DFT results

compound, space group, case, functional, result, expt.
TaNb2N3, "Cm, no. 8", +3% biaxial strain in the (001) plane, PBE, lattice constant a 7.951 Å; lattice constant b 3.046 Å; lattice constant c 5.795 Å; density 9.916 g/cm³; mean distance to the nearest neighbour 2.206 Å; shortest distance from N to its first shell of neighbours 2.192 Å, -
Hf3Zr2C4N, "R3m, no. 160", -, PBEsol, lattice constant a 3.265 Å; lattice constant c 39.90 Å; density 10.55 g/cm³; mean distance to the nearest neighbour 2.284 Å, -
GeSn2C3, "P3m1, no. 156", at 4 GPa, rev-vdW-DF2, lattice constant a 3.013 Å; lattice constant c 11.12 Å; density 6.573 g/cm³; mean distance to the nearest neighbour 1.972 Å; shortest distance from C to its first shell of neighbours 1.447 Å; longest distance from C to its first shell of neighbours 1.819 Å, -
Ti3VC2N2, "R-3m, no. 166", +1.6% uniaxial strain along [0001], PBE, lattice constant a 2.992 Å; lattice constant c 29.89 Å; density 5.300 g/cm³; mean distance to the nearest neighbour 2.118 Å; shortest distance from C to its first shell of neighbours 2.105 Å; longest distance from C to its first shell of neighbours 2.125 Å, -
YbMn2Sb2, "P-3m1, no. 164", -2% biaxial strain in the (0001) plane, PBEsol, lattice constant a 4.260 Å; lattice constant c 7.400 Å; density 7.518 g/cm³; mean distance to the nearest neighbour 2.689 Å; shortest distance from Mn to its first shell of neighbours 2.586 Å; longest distance from Mn to its first shell of neighbours 2.907 Å, "unstrained YbMn2Sb2 (trigonal CaAl2Si2-type, P-3m1): a = 4.528, c = 7.448 Å (300 K, powder XRD)"
CoZnSi2As2, R3m, -, PBEsol, lattice constant a 3.889 Å; lattice constant c 21.94 Å; density 5.725 g/cm³; mean distance to the nearest neighbour 2.419 Å, -
CsSr2V3O10, "P4/mmm, no. 123", -, PBE+U, lattice constant a 3.780 Å; lattice constant c 15.31 Å, -
SnGe, R3m, -0.8% biaxial strain in the (0001) plane, PBEsol, lattice constant a 4.283 Å; lattice constant c 53.58 Å; density 5.599 g/cm³; mean distance to the nearest neighbour 2.588 Å; shortest distance from Ge to its first shell of neighbours 2.461 Å; longest distance from Ge to its first shell of neighbours 2.658 Å, -